WC predicts that orthorhombic ordered Sn0.25Si0.75 [Pmmn] has a calculated widest gap near the Fermi level of 0.230 eV and a calculated gap between filled and empty levels of 0.230 eV.

DFT (PBEsol) predicts that a substitutional Be impurity at the Ge site in chalcopyrite GeP2Zn (1 in every 10 substituted) has a calculated widest gap near the Fermi level of 1.046 eV and a calculated gap between filled and empty levels of 0.000 eV. Experimentally, undoped GeP2Zn (I-42d) has a band gap of 2.0 eV (single crystal, absorption edge and electroreflectance).